crystal, symmetry, system, functional, remark, result, experiment
monoclinic BrHORb2(010) slab, P21/m, 8.8 Å slab, PBEsol, -, VBM depth below vacuum 4.64 eV, -
Zr4GaC2P, P-6m2, -, r2SCAN, -, electronic density of states near the Fermi level (within about 0.4 eV) 0.361 states/eV per atom, -
monoclinic Co2FeRh6Ti3, C2/m, -, PBEsol, not the ground state, density 9.964 g/cc; average nearest-neighbor distance 2.589 Å; a 8.994 Å; lattice parameter b 5.361 Å; c lattice constant 6.470 Å; β (conventional cell) 92.87 deg, -
monoclinic GeMgNb2O8, Cm, "neutral magnesium self-interstitial, 36-site supercell, all Δμ = 0 relative to the elemental phases", mBEEF, doubtful: it includes the strain energy of another functional's geometry, defect formation enthalpy ΔHf 0.08 eV, -
tetragonal Bi2SnZn(110) slab, I-42d, 9.1 Å slab, r²SCAN+SOC, doubtful: it includes the strain energy of another functional's geometry, E_surf 0.40 J m-2, -
orthorhombic Ag2GaSnSr(010) slab, Imm2, 4.5 Å slab, PBEsol, -, E_surf 0.86 J m-2, -
pyrite-type plumbic oxide, Pa-3, "manganese-on-lead substitution, substituted fraction x = 1/8", vdW-DF-cx, doubtful: it includes the strain energy of another functional's geometry, substitution energy -1.93 eV, -
CaPtAs, P-6m2, "(11-20) surface, 6.3 Å film", r2SCAN, -, average nearest-neighbor distance 2.607 Å; slab thickness between the outermost nuclei 4.717 Å; smallest interatomic separation 2.363 Å, -
LiO, P-6m2, -, optB88-vdW, -, volume per atom 8.3 A^3/atom, LiO (P63/mmc): volume 8.37 Å³/atom (diffraction)
trigonal S2Se2SnV, P-3m1, "indium-on-tin substitution, substituted fraction x = 1/4", r²SCAN+D3(BJ), -, a 3.570 Å; c lattice constant 11.54 Å; average distance from the dopant site to its 6 nearest neighbors 2.574 Å; atomic volume change ΔΩ/Ω0 -2.895 %, -
TaWAu, P4/nmm, -, r2SCAN, -, formation energy from the elements -0.04 eV/atom, -
monoclinic Bi2ClS4Sc(010) slab, C2/m, 9.8 Å slab, r2SCAN, -, E_surf 0.64 J m-2, -
tetragonal ordered Ge0.2Si0.8, I41/a, "arsenic-on-germanium substitution, substituted fraction x = 1/8", HSE06, doubtful: it includes the strain energy of another functional's geometry, substitution energy 0.64 eV, -
trigonal ordered Hg0.25Zn0.75Se(11-20) slab, P3m1, 8.1 Å slab, r²SCAN+SOC, doubtful: it includes the strain energy of another functional's geometry, E_surf 0.26 J m-2, -
MoFeRh14, P4/mmm, "neutral Fe-on-Rh antisite (site 4 of 5), 32-atom cell", LDA, doubtful, total spin magnetic moment of the cell 7.856 Bohr magnetons, -
rhombohedral CuNiSr2, R3m, "neutral strontium vacancy defect (site 2 of 2), 28-site supercell, all Δμ = 0 relative to the elemental phases", SevenNet-0 (machine-learned potential), -, defect formation enthalpy ΔHf 1.75 eV, -
monoclinic Se4VZr, P21, -, PBEsol, -, a 5.563 Å; lattice parameter b 6.539 Å; c lattice constant 6.559 Å; density 6.393 g/cc; average nearest-neighbor distance 2.545 Å; β (conventional cell) 94.19 deg, -
tetragonal BaLaO6Ti2, P4/mmm, "yttrium-on-barium substitution, substituted fraction x = 1/4", MACE-MPA-0 (machine-learned potential), -, substitution energy 0.96 eV, -
L12 Fe3Pt, Pm-3m, "silicon-on-iron substitution, substituted fraction x = 1/24", PBEsol+DMFT, -, maximum dynamically screened moment of a d shell in the paramagnetic state 2.085 Bohr magnetons; largest instantaneous d-shell magnetic moment 2.535 Bohr magnetons, -
rhombohedral AlGa3P3Sb, R3m, "neutral phosphorus vacancy defect (next to 4 Ga), 32-site supercell, all Δμ = 0 relative to the elemental phases", r2SCAN, doubtful, defect formation enthalpy ΔHf 2.44 eV, -
HfZrCN, I-4m2, "neutral Hf-on-Zr antisite (next to 4 C and 2 N), 32-atom cell", r²SCAN+SOC, -, electronic density of states near the Fermi level (within about 0.4 eV) 0.228 states/eV per atom, -
cubic AgGaSc2, Fm-3m, -, N12, -, electronic density of states near the Fermi level (within about 0.4 eV) 0.820 states/eV per atom, -
Ag4AlInGa2S8, C2/m, -, r2SCAN, -, hole effective mass (harmonic mean over directions) 0.847 m₀; mixing enthalpy with respect to P-3m1 Ag2InGaS4 and P-3m1 Ag2AlGaS4 3.884 meV atom⁻¹, -
monoclinic SSe3SnTa, Pm, -, optPBE-vdW, -, volume per atom 26.0 A^3/atom, -
monoclinic As2Cs2Ga2O, C2/m, -, PBEsol, -, electron effective mass 0.27 m₀, -
rhombohedral BLa2Pd6, R-3m, -, optPBE-vdW, doubtful: it includes the strain energy of another functional's geometry, formation energy from the elements -0.75 eV/atom, -
monoclinic AsN3Pt2, P21, -, PET-OMAD-S (machine-learned potential), -, Voigt–Reuss–Hill shear modulus 74.16 GPa; VRH-averaged elastic modulus E 190.1 GPa; highest Γ-point phonon frequency of the simulation cell 791.7 cm^-1; VRH Poisson's ratio 0.281; polycrystalline P-wave velocity 4.510 km s⁻¹; S-wave velocity of the polycrystalline material 2.487 km s⁻¹, -
trigonal C3Si5(11-20) slab, P3m1, 6.3 Å slab, non-SCC DFTB (tight binding), -, E_surf 1.17 J m-2, -
rhombohedral BaLa2O6Ru, R-3, -, PBEsol, -, maximum site-projected spin moment 1.240 Bohr magnetons, -
zircon-type lutetium vanadate, -, "palladium-on-vanadium substitution, substituted fraction x = 1/6", r2SCAN, -, calculated widest band gap in the vicinity of the Fermi level 0.864 eV; calculated highest occupied to lowest unoccupied eigenvalue gap 0.804 eV, undoped LuVO4 (I41/amd): band gap 3.8 eV (single crystal)
tetragonal Au2V3(110) slab, I4/mmm, 4.3 Å slab, r2SCAN, -, average nearest-neighbor distance 2.444 Å; slab thickness between the outermost nuclei 2.408 Å; smallest interatomic separation 2.292 Å, -
cubic In2Ir, Fm-3m, -, r2SCAN, -, electronic density of states near the Fermi level (within about 0.2 eV) 0.472 states/eV per atom; average electron speed at the Fermi level 8.615 10⁵ m/s, -